HSE06 hybrid DFT run on trigonal ordered CdS₀.₅Se₀.₂₅Te₀.₂₅ (P3m1) finished: calculated Eg (direct) = 0.766 eV
GLLB-SC run on trigonal ordered Ga₀.₅Al₀.₅P₀.₅As₀.₅ (P3m1), +1% biaxial strain in the (0001) plane finished: calculated Eg (direct) = 1.908 eV
DFT-LDA run on Li2TaNbO6 (R3) finished: calculated Eg (direct) = 3.418 eV
LDA (VWN) run on rhombohedral TiBaO₃, +2.4% biaxial strain in the (0001) plane finished: calculated Eg (direct) = 3.095 eV [lab value: unstrained TiBaO3 (tetragonal, P4mm): smallest direct gap 3.13 eV (single crystal, 298 K, from k^2 extrapolation, optical absorption edge)]
DFT-LDA run on trigonal AlGa₂N₃ (P3̄m1), at 8 GPa finished: calculated Eg (direct) = 2.700 eV [lab value: AlGa2N3 (alloy, P63mc): band gap 4.09 eV (film, photoluminescence peak)]
revPBE run on α-Si₃N₄ (P31c) finished: calculated Eg (direct) = 4.809 eV [lab value: optical gap 5.6 eV (powder, diffuse reflectance edge)]
r2SCAN meta-GGA run on trigonal Mg₃SeTe₂ (P3̄m1) finished: calculated Eg (direct) = 2.028 eV
RPBE run on trigonal ZnBeSeTe (P3m1), -1.5% biaxial strain in the (0001) plane finished: calculated Eg (direct) = 1.262 eV
r2SCAN meta-GGA run on tetragonal WHfO₅ (I4mm) finished: calculated Eg (direct) = 1.993 eV
HSEsol run on rhombohedral AlY₃O₆ (R3), on the lattice of In3AlO6 finished: calculated Eg (direct) = 6.708 eV
DFT (PBE) run on SrCdOTe (Cmcm) finished: calculated Eg (direct) = 0.295 eV
HSE06 hybrid DFT run on SiGe3 (P-6m2) finished: calculated Eg (direct) = 0.870 eV
DFT (PBE) run on tetragonal TiPbO₃ (I4/mcm), at 8 GPa finished: calculated Eg (direct) = 1.516 eV
HSE06 hybrid DFT run on cubic perovskite HfSrS₃ finished: calculated Eg (direct) = 2.032 eV
r2SCAN+rVV10 run on trigonal ordered WS₀.₇₅Se₁.₂₅ (P3m1) finished: calculated Eg (direct) = 1.074 eV
HSE06+D3(BJ) run on Al2NP (P3m1), +0.75% biaxial strain in the (0001) plane finished: calculated Eg (direct) = 0.287 eV
GLLB-SC run on MgO (Fm-3m), +2.4% biaxial strain in the (001) plane, other dimensions held finished: calculated Eg (direct) = 7.729 eV [lab value: unstrained MgO (Fm-3m): band gap 7.7 eV (approximate)]
GW (G₀W₀@PBE) run on 4H-SiC (P63mc), -2.4% biaxial strain in the (0001) plane finished: calculated Eg (direct) = 4.232 eV [lab value: unstrained SiC (cubic, F-43m): smallest direct gap 6.0 eV (300 K)]
PBE0@PBE run on cubic ordered Mg₀.₅Zn₀.₅Al₂O₄ (F4̄3m) finished: calculated Eg (direct) = 7.134 eV
PBE0@PBE run on orthorhombic tridymite (SiO₂) (C222₁), +1% uniaxial strain along [100], other dimensions held finished: calculated Eg (direct) = 8.107 eV [lab value: unstrained SiO2 (P42/mnm): optical gap 8.75 eV (single crystal, 290 K, optical absorption threshold)]
PBE0@PBE run on rhombohedral ordered In₀.₅GaAl₀.₅O₃ (R3) finished: calculated Eg (direct) = 5.257 eV
DFT (PBE) run on rhombohedral AlBiO₃ finished: calculated Eg (direct) = 2.878 eV
PBE+D3 run on monoclinic ordered AlP₀.₇₅As₀.₂₅ (Cm) finished: calculated Eg (direct) = 1.728 eV
HSEsol run on orthorhombic Ti₂LiN₃ (Cmcm) finished: calculated Eg (direct) = 0.550 eV